Computed values

According to PBEsol, a substitutional Bi impurity at the Te site (BiTe) (next to 3 Be and 1 Cd) in Cd2BeTe3 in P3m1, #156 (substitution level 1/12) has a lattice constant a of 4.354 Å, a lattice constant c of 10.97 Å, a mean distance from the doped site to its 4 nearest neighbours of 2.658 Å and a change in volume per atom of -0.160 %.

According to PET-OMAD-S (machine-learned potential), the neutral S vacancy (VS) (site 1 of 3) in Mo2NbS3Se3 in P3m1, #156 (36-atom simulation cell, with respect to the elemental phases) (remark: doubtful: it includes the strain energy of another functional's geometry) has a defect formation energy of 2.8 eV.

According to PET-OMat-S (machine-learned potential), a substitutional Ga impurity at the Sn site (GaSn) in ordered Sn0.5Si0.5O2 in P-42_1m, #113 (substitution level 1/4) has a substitution energy of 0.6 eV.

At the PBEsol+D3(BJ) level, cubic GaN shows a shear modulus (Hill average) of 98.71 GPa, a Young's modulus (Hill average) of 255.5 GPa, an elastic constant C11 of 281.3 GPa, an elastic constant C12 of 169.8 GPa, an elastic constant C44 of 144.6 GPa and a Poisson's ratio (Hill average) of 0.294. Measurements on it find a C11 of 285 GPa (4.7 K, picosecond acoustics). Measurements on GaN (F-43m) find a Young's modulus of 293 GPa (film, Berkovich nanoindentation), a C12 of 149 GPa (film, 515 nm, 295 K, surface Brillouin scattering) and a C44 of 157.7 GPa (film, 515 nm, 295 K, surface Brillouin scattering). Measurements on GaN (P63mc) find a shear modulus of 120 GPa (isotropic average). Measurements on GaN (wurtzite, P63mc) find a Poisson's ratio of 0.23.

According to SevenNet-0 (machine-learned potential), AlLa3O6 in Cmc2_1, #36 has an energy of formation of -3.4 eV per atom.

According to LDA, ordered Hf0.5Zr0.5NiSn in R3m, #160 has an elastic constant C13 of 95.00 GPa, an elastic constant C33 of 252.1 GPa and an elastic constant C44 of 91.27 GPa.

At the r2SCAN level, Al3Ni in Cmmm, #65 shows a density of states within about 0.4 eV of the Fermi level of 0.382 states/eV per atom.

According to r2SCAN, a substitutional Zr impurity at the Y site (ZrY) (site 3 of 3) in Sc4Y3N7 in R3m, #160 (substitution level 1/9) has a substitution energy of -0.7 eV.

According to PBEsol, ordered Si0.25Ge0.75SSe in P1, #1 (remark: doubtful: it includes the strain energy of another functional's geometry) has an energy of formation of -0.3 eV per atom.

At the PBEsol level, a (110) slab of hafnon (HfSiO4) (7.0 Å thick layer) shows a calculated smallest direct gap of 4.281 eV.

At the PBEsol level, eta-AuSn4 in Ccce shows a density of states within about 0.2 eV of the Fermi level of 0.443 states/eV per atom.

At the PBE+D3(BJ) level, Cl substituting for Se (site 1 of 3) in Hf2Se3Te in P3m1 (1 in 12) shows a substitution energy of -0.8 eV.

At the HSE06@PBE level, a (101) slab of GaTlTe2 in I4/mcm, #140 (7.9 Å thick layer) shows an electron affinity of 3.7 eV.

According to r2SCAN, the (001) surface of rock-salt ZrC in Fm-3m (11.8 Å film) (remark: doubtful: it includes the strain energy of another functional's geometry) has a surface energy of 1.7 J/m². As measured, ZrC (Fm-3m) has a mean surface energy of 0.9 J/m².

At the HSE06@PBE level, the (11-20) surface of Ga4AlAs5 in Cm (6.0 Å film) shows a calculated band gap of 0.9 eV. In experiments on Al0.2Ga0.8As (alloy, F-43m), the band gap is 1.7 eV (film, host layers of quantum well solar cell).

At the PBEsol level, Al2CTe in R3m, #160 shows a lattice constant a of 3.625 Å, a lattice constant c of 20.01 Å, a density of 4.235 g/cm³, a mean distance to the nearest neighbour of 2.143 Å and a shortest distance between two atoms of 1.935 Å.